At the PET-OMat-S (machine-learned potential) level, ZrTa₂N₃ (zirconium tantalum nitride) (P3̄m1, #164) shows an enthalpy of formation of -1.2 eV per atom.
According to PBEsol, CoPdGeSi (P4mm, #99) has an enthalpy of formation of -0.4 eV per atom.
According to MS2, BiCuNF (P3m1, #156) has an enthalpy of formation of -0.1 eV per atom.
According to LAK, ZrW₂TiSi₄ (zirconium tungsten titanium silicide) (Pmm2, #25) (remark: doubtful: it includes the strain energy of another functional's geometry) has an enthalpy of formation of -0.1 eV per atom.
According to PET-OMat-S (machine-learned potential), YScGa₆N₈ (yttrium scandium gallium nitride) (C2/m, #12) has an enthalpy of formation of -0.4 eV per atom.
At the SevenNet-l3i5 (machine-learned potential) level, Pb₂HfSnO₆ (lead hafnium tin oxide) (Fm3̄m, #225) shows an enthalpy of formation of -2.0 eV per atom.
At the r²SCAN+rVV10 level, intermetallic CuInBi (I4mm, #107) (remark: doubtful: it includes the strain energy of another functional's geometry) shows an enthalpy of formation of 0.2 eV per atom.
At the PBE level, cubic barium titanate shows an enthalpy of formation of -3.1 eV per atom. When BaTiO3 (P4mm) is measured, the formation enthalpy is -1659.8 kJ/mol (298 K).
According to PBE+D3(BJ), Bi₄Se₃Te₃ (Cm, #8) has an enthalpy of formation of -0.2 eV per atom.
According to rSCAN, AgInFe4O8 (F-43m) (remark: not the ground state; doubtful: it includes the strain energy of another functional's geometry) has an enthalpy of formation of -1.4 eV per atom.
According to PET-OMat-S (machine-learned potential), RuCo (Cmmm) has an enthalpy of formation of 0.4 eV per atom.
According to SCAN, hafnium diselenide (HfSe₂) (P6₃/mmc, #194) (remark: doubtful: it includes the strain energy of another functional's geometry) has an enthalpy of formation of -1.3 eV per atom.
According to PBE, Sr₂ZrSnO₆ (strontium zirconium tin oxide) (I4/m, #87) (remark: doubtful: it includes the strain energy of another functional's geometry) has an enthalpy of formation of -2.7 eV per atom.
According to PET-MAD-S 1.6 (machine-learned potential), GaY₅N₆ (gallium yttrium nitride) (Amm2, #38) has an enthalpy of formation of -1.6 eV per atom.
According to LDA, pyrite-type ZnSe2 (Pa-3) (remark: doubtful: it includes the strain energy of another functional's geometry) has an enthalpy of formation of -0.3 eV per atom.
According to LDA, PbSi₅ (lead silicide) (P1̄, #2) has an enthalpy of formation of 0.2 eV per atom.
At the PET-OMat-S (machine-learned potential) level, K₂MgZnH₆ (potassium magnesium zinc hydride) (Fm3̄m, #225) shows an enthalpy of formation of -0.2 eV per atom.
According to LDA, TiSi2C2Sn (P3m1) (remark: doubtful: it includes the strain energy of another functional's geometry) has an enthalpy of formation of 0.1 eV per atom.
According to PBEsol, intermetallic Ca₂MgPdCd (Imm2, #44) has an enthalpy of formation of -0.4 eV per atom.
At the r2SCAN level, Ge8SSe5Te2 (Pm) (remark: doubtful: it includes the strain energy of another functional's geometry) shows an enthalpy of formation of -0.1 eV per atom.
According to LDA, Mn5Si3-type pentaniobium trisilicide (remark: doubtful: it includes the strain energy of another functional's geometry) has an enthalpy of formation of -0.6 eV per atom. Measurements on Nb5Si3 (I4/mcm) find a formation enthalpy of -516 kJ/mol (give or take 0.025, at 298 K).
According to MACE-MPA-0 (machine-learned potential), intermetallic TiRhCoAl (P4mm, #99) has an enthalpy of formation of -0.8 eV per atom.
At the PBE level, InGa₂As₃ (indium gallium arsenide) (Imm2, #44) shows an enthalpy of formation of -0.3 eV per atom.
At the PBE level, Mo2S3Se (P3m1) (remark: doubtful: it includes the strain energy of another functional's geometry) shows an enthalpy of formation of -0.8 eV per atom.